[DFT-PBEsol] InBAsSb [#25]: average volume per atom = 22 Å3/atom
[SevenNet-l3i5 (machine-learned potential)] VTaMoC3 [#156]: average volume per atom = 10 Å3/atom
[PBE+D3(BJ)] W2Se3Te [#44]: a-axis lattice constant = 3.333 angstrom, cell length b = 26.32 angstrom, unit cell dimension c = 5.760 angstrom, mass density = 9.623 g/cm^3, average nearest-neighbor distance = 2.567 angstrom, shortest Se–neighbor distance in the first coordination shell = 2.534 angstrom
[DFT-PBEsol] Ag2O3 [#43], -1.5% uniaxial strain along [001] (remark: doubtful): conduction-band effective mass = 0.91 m_0
[GFN1-xTB (tight binding)] Mo2SSe3 [#156], +0.75% biaxial strain in the (0001) plane (remark: doubtful: it relaxed to a cell whose proportions differ from the given one's by over 8%): average volume per atom = 20 Å3/atom
[DFT-PBEsol] AgCuAl [P3m1], +2.4% uniaxial strain along [0001], other dimensions held: mean density of states in a window of roughly ±0.2 eV centred on E_F = 0.308 states/eV per atom, Fermi-surface average of v_F = 9.357 10⁵ m/s, σ (uniaxial, tension positive) = 4.560 GPa
[PET-MAD-S 1.6 (machine-learned potential)] MgGeSi2N4 [#82]: average volume per atom = 11 Å3/atom
[DFT-PBE] SbVTe4, sheet: magnetic moment = 0.2 μ_B/atom
[DFT-PBEsol] Pt3Ni5Si4 [#156]: heat of formation = -0.6 eV atom⁻¹
[DFT-PBE] Cu2InAlO4 [#44], +1% biaxial strain in the (100) plane: E_strained − E_unstrained = 2.339 meV/atom, avg. in-plane stress (+ = tension) = 3.246 GPa
[DFT-PBEsol] PbMg3S2Se2 [#65]: lowest zone-centre optic mode frequency (negative when imaginary) = 57.39 cm⁻¹, orientationally averaged electronic relative permittivity ε_r,∞ = 8.298, long-wavelength index of refraction (isotropic average) = 2.881
[DFT-PBE] PtNi3Ge4 [Pm]: heat of formation = -0.3 eV atom⁻¹
[PET-OMAD-S (machine-learned potential)] RhSi [#14], -1% biaxial strain in the (100) plane: average volume per atom = 13 Å3/atom; vs experiment: unstrained RhSi (P21/c): volume 13.04 Å³/atom (diffraction)
[PBE+D3(BJ)] Sb2Se2Te [#166], +3% biaxial strain in the (0001) plane: a-axis lattice constant = 4.232 angstrom, unit cell dimension c = 27.63 angstrom, mass density = 6.151 g/cm^3, average nearest-neighbor distance = 2.908 angstrom, shortest Te–neighbor distance in the first coordination shell = 3.157 angstrom, d_max from Te to its first coordination shell = 3.157 angstrom; vs experiment: unstrained Sb2Se2Te (tetradymite type, R-3m): a = 4.115 Å
[optB86b-vdW] TiSnF8, 2D sheet: valence band maximum below the vacuum level = 10.9 eV
[PET-OMAD-S (machine-learned potential)] YSi2 [P6/mmm], +1% biaxial strain in the (0001) plane: E_strained − E_unstrained = 2.143 meV/atom, avg. in-plane stress (+ = tension) = 1.784 GPa